Computed values

[PET-OMat-S (machine-learned potential)] stannite CuZn2InS4: elastic constant C44 = 42.54 GPa, νH = 0.307, polycrystalline longitudinal sound velocity = 4.975 km/s, polycrystalline transverse sound velocity = 2.625 km/s, Debye temperature (elastic) = 317.0 K [observed: CuZn2InS4 (sphalerite, cation-disordered, F-43m): Debye temperature = 296 K (ceramic, calorimetric, heat capacity)]
[optPBE-vdW] LaIrAl (space group Pnma), (010) surface, 4.2 Å film: calculated energy gap = 0.0 eV
[BLYP+SOC] UPtSn (space group P-62m), (10-10) surface, 12.6 Å film (remark: doubtful: it includes the strain energy of another functional's geometry): surface energy = 0.6 J m⁻²
[rVV10] BiSb2GaTe6 (space group P1): E_f = -0.2 eV atom⁻¹